MoNi₂Zn, (110) surface slab, about 7 Å thick, with Ti for the outermost Mo | PBEsol | vacuum work function 4.39 eV
Cs2PbF6 (P-3m1), (11-20) surface, 9.6 Å film | r2SCAN+SOC (remark: doubtful: it includes the strain energy of another functional's geometry) | surface energy γ 0.28 J/m2
Ga2Al3N5 (C2/m) | PBEsol | minimum optical phonon frequency ω_min at the Γ point (imaginary modes negative) 202.1 cm⁻¹
wolframite-type gallium tantalate (P2/c), tantalum-site zinc, 1 in 4 | WC | theoretical maximum bandgap in the neighbourhood of the Fermi energy 3.247 eV | theoretical highest occupied to lowest unoccupied eigenvalue gap 0.000 eV; vs lab value: undoped GaTaO4 (P2/c): band gap = 4.61 eV (powder, diffuse reflectance)
tetragonal YAsTe (P4/nmm), neutral yttrium vacancy, 48-atom cell, from the pure elements | PET-OMat-S (machine-learned potential) (remark: doubtful: the cells may differ in a second way, such as a distortion that only some of them made, so their differences needn't come from the stated change) | defect formation energy 5.00 eV
rhombohedral Co₃Cu₃S₈ (R3̄m), neutral cobalt vacancy, 28-atom cell | SOGGA | mean density of states in a window of roughly ±0.4 eV centred on E_F 0.570 states/eV per atom
monoclinic BaSrCa₂Pt (P2/m), calcium-site lanthanum, 1 in 12 | PBEsol | mean density of states in a window of roughly ±0.4 eV centred on E_F 0.847 states/eV per atom
triclinic Cd₂ZnTe₃ (P1), zinc-site copper (site 2 of 2), 1 in 4 | HSE06 | theoretical maximum bandgap in the neighbourhood of the Fermi energy 1.496 eV | theoretical highest occupied to lowest unoccupied eigenvalue gap 0.000 eV
rock-salt MgSe (Fm-3m), Sn substituting for Se, 1 in 27 | HLE17 | total spin magnetic moment of the cell 1.988 μB | largest local magnetic moment (spin contribution) 0.666 μB
orthorhombic TiTaMo₄(010) surface (Cmmm), 9.5 Å film | r2SCAN | vacuum work function 3.89 eV
Zr3Pt2AuAl3 (P-62m), (10-10) surface, 11.8 Å film | LDA | vacuum work function 3.46 eV
trigonal Pb₂GeBr₆ (P3̄1m), neutral interstitial argon atom, 27-atom cell, from the pure elements | MS-PBEl (remark: doubtful: it includes the strain energy of another functional's geometry) | defect formation energy 1.51 eV
rhombohedral Fe₃CoNi₃ (R3m) | MACE-MPA-0 (machine-learned potential) | B_0 176 GPa
tetragonal CaNi₄Ge₆(100) surface (I4̄2m), 9.4 Å film | HSE06 | vacuum work function 4.49 eV
rhombohedral HgZn₄S₂Te₃ (R3m) | HSE06 | theoretical maximum bandgap in the neighbourhood of the Fermi energy 0.275 eV | theoretical highest occupied to lowest unoccupied eigenvalue gap 0.275 eV
orthorhombic NbRu₅(100) surface (Cmmm), 7.6 Å film | PBEsol | surface energy γ 3.29 J/m2